Calculated properties

Formula	Space group	System	Functional	Volume per atom [Å3/atom]	measured
GaP	-	biaxial ε∥ = +0.8%, (001) plane	AM05	20.3	unstrained GaP (F-43m): volume = 20.24 Å³/atom (diffraction)
6H-SiC	-	-	GGA-PBE	10.5	volume = 10.36 Å³/atom (6-layer polytype, diffraction)
Pb	Fm-3m	at 2 GPa	MEAM (force field)	29.1	Pb (Fm-3m) at ambient pressure: volume = 30.33 Å³/atom (diffraction)
rock-salt ScAs	Fm-3m	-	GGA-PBEsol	19.9	volume = 20.39 Å³/atom (diffraction)
bcc Li	-	-	GGA-PBEsol	20.1	volume = 21.05 Å³/atom (20 K, diffraction)
rock-salt LiI	-	-	GGA-PBEsol	25.9	volume = 27.00 Å³/atom (diffraction)
InB3P4	P-43m	-	GGA-PBEsol	14.6	-
AlBN2	R3m	-	GGA-PBE	8.4	-
ε-HfH2	I4/mmm	+1.6% biaxial strain in the (001) plane	GGA-PBEsol	8.6	unstrained HfH2 (I4/mmm): volume = 8.77 Å³/atom (diffraction)
Ga2S3	R-3c	-	LDA	17.7	Ga2S3 (Cc): volume = 21.34 Å³/atom (294 K, diffraction)
B1 PbSe	-	under uniaxial strain of -1% in the [001] direction	GGA-PBE	29.7	unstrained PbSe (Fm-3m): volume = 28.45 Å³/atom (120 K, diffraction)
Ta	Im-3m	+2% biaxial strain in the (001) plane	spline MEAM (force field)	18.7	unstrained Ta (Im-3m): volume = 18.06 Å³/atom (diffraction)